Ga2MgAg2Y2 in P1, triclinic, atomic ordering with Cm symmetry by DFT (PBEsol) → volume 20.3 Å³/atom
C10H8I2N2Pt in C2/c, at 1.5 GPa by rVV10 → volume 11.8 Å³/atom; vs measured: C10H8I2N2Pt (C2/c) at ambient pressure: volume 13.24 Å³/atom (295 K, diffraction)
Ir3V in I4/mmm, tetragonal by PET-OMat-S (machine-learned potential) → volume 14.1 Å³/atom; vs measured: Ir3V (Pm-3m): volume 13.83 Å³/atom (diffraction)
Ti3RuNb2 in P63/mmc, hexagonal by DFT (PBEsol) → volume 16.3 Å³/atom
Rh7Zn in Fm-3m, cubic by DFT (r2SCAN) → volume 13.7 Å³/atom
rosiaite-type PbSb2O6, +0.75% [1-100] uniaxial strain by SevenNet-l3i5 (machine-learned potential) → volume 15.3 Å³/atom; vs measured: unstrained PbSb2O6 (P-31m): volume 14.49 Å³/atom (diffraction)
Ni4Co2AuIn3 in Pm, +0.75% biaxial strain in the (001) plane by hybrid DFT (HSE06) (remark: doubtful) → volume 16.3 Å³/atom
Si3Sb4 in P-43m, cubic by WC → volume 27.2 Å³/atom
TaLuO4 in Cmc21, orthorhombic, +3% [001] uniaxial strain by PET-MAD-S 1.6+D3(BJ) (machine-learned potential) → volume 12.9 Å³/atom; vs measured: unstrained TaLuO4 (P2/c): volume 11.92 Å³/atom (diffraction)
NiTe2 in R-3m, rhombohedral by DFT (LDA) → volume 23.9 Å³/atom; vs measured: NiTe2 (P-3m1): volume 22.94 Å³/atom (diffraction)
PdTe5 in C2/m, monoclinic, biaxial ε∥ = +2%, (001) plane by PET-OMat-S (machine-learned potential) → volume 29.9 Å³/atom
AuPd3Ta4 in Pm, monoclinic by hybrid DFT (HSE06) → volume 16.7 Å³/atom
AuCa2O2Cl in R-3m, rhombohedral, biaxial ε∥ = +1%, (0001) plane by DFT (r2SCAN) → volume 19.1 Å³/atom
AuIr5 in Cmmm, orthorhombic, biaxial ε∥ = -1%, (100) plane by DFT (PBEsol) → volume 14.4 Å³/atom
IrCo5Ag2 in Amm2, -0.5% uniaxial strain along [001] by DFT (r2SCAN) → volume 13.1 Å³/atom
Ni4SiGe3 in Pm, monoclinic by DFT (PBEsol) → volume 12.8 Å³/atom
La2Pt2Pd2P3 in I-4m2 by DFT (r2SCAN) → volume 18.9 Å³/atom
Hf4Ru3Co in Pmmm, -0.5% biaxial strain in the (001) plane by DFT (PBEsol) → volume 16.0 Å³/atom
β-MoGe2 by TM → volume 14.8 Å³/atom; vs measured: MoGe2 (Pnma): volume 15.65 Å³/atom (diffraction)
ZnRuY2C in P4/mmm, tetragonal, biaxial ε∥ = +2%, (100) plane by optPBE-vdW → volume 19.9 Å³/atom
YZn2SrTe4 in P2/m, monoclinic by r2SCAN+SOC → volume 29.8 Å³/atom
SnSr2S3 in C2/m, monoclinic by DFT (PBEsol) → volume 26.0 Å³/atom
C9H7As3 in P-1, triclinic, under an applied pressure of 2 GPa by r2SCAN+D3(BJ) → volume 11.7 Å³/atom
Hg4Mg3Se2Te5 in R3m, rhombohedral, -0.8% [0001] uniaxial strain by DFT (r2SCAN) → volume 32.5 Å³/atom
Al5Ir2Ti in I4/mmm, tetragonal by DFT (PBEsol) → volume 14.8 Å³/atom
Al2InGaSe2S2 in Cm, Cm order with 0% unlike pairs by HSE06+D3 → volume 25.9 Å³/atom
Pt4CaSrSb4 in P4mm, tetragonal, biaxial ε∥ = +4.5%, (001) plane by DFT (PBEsol) → volume 23.3 Å³/atom
RuBi2O6 in C2/m, -0.8% biaxial strain in the (100) plane by DFT (PBEsol) → volume 13.0 Å³/atom
GaInPAs in Pmm2, orthorhombic by DFT (r2SCAN) → volume 24.2 Å³/atom
SnPb3Se4 in C2/m, monoclinic by MACE-MPA-0 (machine-learned potential) → volume 29.6 Å³/atom
SnGeS2Se2 in Cm, monoclinic, biaxial ε∥ = +2%, (100) plane by r2SCAN+D3(BJ) → volume 23.4 Å³/atom
AlCuIrNb in P42/mmc, tetragonal by OFR2 → volume 14.5 Å³/atom